Pt2Ge in P63/mmc | PBEsol | theoretical band-gap energy: 0.00 eV
ordered Zr₀.₅Ti₀.₅Cl₄ in #3, keeping the HfZrCl₈ lattice | PBE+D3(BJ) | theoretical band-gap energy: 2.44 eV
Ta₂LiNaO₆ in #146 | mBJ | theoretical band-gap energy: 4.75 eV
ordered Ga₀.₅Al₀.₅As in #8, -1.5% uniaxial deformation along [100] | HSE06@PBE | theoretical band-gap energy: 1.70 eV
rock-salt germanium monotelluride | LDA (remark: doubtful: the gap is so narrow that the bands may be crossed or inverted) | theoretical band-gap energy: 0.06 eV; vs measured: GeTe (amorphous): optical gap = 0.7 eV (298 K, Tauc gap)
RuBi₂PbO₆ in #25, external pressure of 12 GPa | PBEsol | theoretical band-gap energy: 0.00 eV
NiAl3 in C2/m | LDA | theoretical band-gap energy: 0.00 eV; vs measured: NiAl3 (Pnma): band gap = 0 eV (metallic, no gap)
4H-silicon carbide, initial symmetry P63mc | HSE06@PBE | theoretical band-gap energy: 3.17 eV; vs measured: band gap = 3.26 eV (4H, below 5 K)
ordered WS₁.₂₅Se₀.₇₅ in #6, (001) in-plane biaxial strain of +2% | HSE06@PBE | theoretical band-gap energy: 1.11 eV
AlNi₂Sb in #31 | LDA | theoretical band-gap energy: 0.00 eV
GaSc₅N₆ in #12, keeping the Sc₅InN₆ lattice | vdW-DF | theoretical band-gap energy: 0.45 eV
CaSnCl4 in P4/nmm, at 2 GPa | GLLB-SC | theoretical band-gap energy: 4.86 eV
indium monoselenide in #160, (0001) in-plane biaxial strain of +1.5% | PBE+D3 (remark: doubtful: the gap is so narrow that the bands may be crossed or inverted) | theoretical band-gap energy: 0.05 eV; vs measured: unstrained InSe (γ, R3m): band gap = 1.26 eV (single crystal, 300 K, direct)
Ta₂Li₁₆N₈O in #148 | HSE06@PBE | theoretical band-gap energy: 4.49 eV
Mg3CTe in Pm-3m, +2.4% biaxial strain in the (001) plane, other dimensions held | HSE06@PBE | theoretical band-gap energy: 1.37 eV
Al₄GaP₂Sb₃ in #160 | PBEsol | theoretical band-gap energy: 0.24 eV
fluorite-type cobalt disilicide in #225 | WC | theoretical band-gap energy: 0.00 eV
GaAsP2, sheet, +0.75% uniaxial strain along a shortest lattice vector | r2SCAN | theoretical band-gap energy: 0.52 eV
ordered In₀.₅Al₁.₅O₃ in #146 | GW (G0W0 from PBE) | theoretical band-gap energy: 5.83 eV
Cd₃S₂Se in #156, (0001) in-plane biaxial strain of -2% | PBE0@PBE | theoretical band-gap energy: 2.18 eV
ordered Ge₀.₅Si₂.₅N₄ in #6, +3% strain along [010], no Poisson relaxation | PBE0@PBE | theoretical band-gap energy: 5.63 eV
SnZrPb₂O₆ in #99, keeping the Pb₂ZrTiO₆ lattice | PBE | theoretical band-gap energy: 2.14 eV
tungsten(VI) oxide in #113, +0.5% uniaxial deformation along [110] | HSE06@PBE | theoretical band-gap energy: 2.94 eV; vs measured: unstrained WO3 (P21/c): band gap = 2.76 eV
calcium copper oxychloride in #139 | PBEsol | theoretical band-gap energy: 0.00 eV; vs measured: band gap = 2.0 eV (single crystal, 77 K, scanning tunnelling spectroscopy)
Bi₃SbTe₆, 2D form, +2.4% uniaxial strain along the shortest lattice vector | HSE06@PBE | theoretical band-gap energy: 1.14 eV
ScNaRbCsF₆ in #216 | rev-vdW-DF2 | theoretical band-gap energy: 6.96 eV
SnAl₃IrMn₃ in #187, (0001) in-plane biaxial strain of -2.4% | PBE | theoretical band-gap energy: 0.00 eV
InKSe₂ in #122, +2% equibiaxial strain in (001), other strain components zero | HSE06@PBE | theoretical band-gap energy: 1.99 eV; vs measured: InKSe2 (C2/c): band gap = 2.71 eV (film, UV/visible spectroscopy)
InKAg₂F₆ in #225 | LDA | theoretical band-gap energy: 2.12 eV
RuPdSi in #189, (0001) in-plane biaxial strain of -1% | PBE | theoretical band-gap energy: 0.00 eV
TaMo3Se8 in Imm2, -1% biaxial strain in the (010) plane | PBE | theoretical band-gap energy: 0.00 eV
scandium aluminate in #155 | PBE | theoretical band-gap energy: 4.47 eV